Calculated properties

formula	space group	theory	remark	result	experimental value
beryllonite (NaBePO4)	-	HSE06+D3	-	calculated minimum direct band gap 7.87 eV	-
delafossite AgInO2	R-3m, rhombohedral	r2SCAN	-	calculated energy band gap 0.7 eV	optical gap = 2.1 eV (from a Tauc plot, at an unstated temperature, by diffuse reflectance, on a powder)
gray antimony (Sb)	-	AM05	-	second-order elastic constant C33 46.6 GPa; second-order elastic constant C44 38.7 GPa; second-order elastic constant C66 38.6 GPa	C33 = 42.7 GPa (trigonal, single crystal, 298 K, adiabatic), C44 = 39.3 GPa (single crystal, 295 K), C66 = 34.2 GPa (single crystal, 298 K)
SbSBr	Pnma, orthorhombic	revPBE	it relaxed far from the starting structure	E_form -0.4 eV/atom	-
ThCr2Si2-type BaPd2As2	I4/mmm	r2SCAN+D3	-	cell length a 4.481 Å; cell length c 10.362 Å	a = 4.489, c = 10.322 Å (ThCr2Si2-type tetragonal, single crystal, 300 K, powder X-ray diffraction)
CsIO3	R3m	rev-vdW-DF2	-	calculated minimum direct band gap 2.83 eV	band gap = 4.2 eV (powder)
KYbSiS4	P2_1, monoclinic	PBEsol	-	site-resolved spin magnetic moment of Yb 0.56 μB	-
Cu12Sb4S13	I-43m	LAK	-	cell volume per atom 20 Å³ per atom	volume = 19.00 Å³/atom (295 K, diffraction)